[r²SCAN+rVV10] trigonal Li₃LaAs₂ [P3̄m1, no. 164]: V/N = 19.1 Å³ per atom
[r²SCAN+rVV10] Sr4PtO6 [R-3c]: V/N = 14.7 Å³ per atom [expt.: volume = 14.81 Å³/atom (diffraction)]